First-principles data

Task: estimate the r²SCAN result for Ga5AlN2P4 (P3m1) (+0.8% biaxial strain in the (11-20) plane) (remark: without LO-TO splitting).
Answer: highest zone-center phonon frequency 631 cm⁻¹

Q: What does rMS-RPBEl give for zinc-blende HgS?
A: The volume is 26.8 Å³ per atom.
Experiment gives it a volume of 25.05 Å³/atom (diffraction).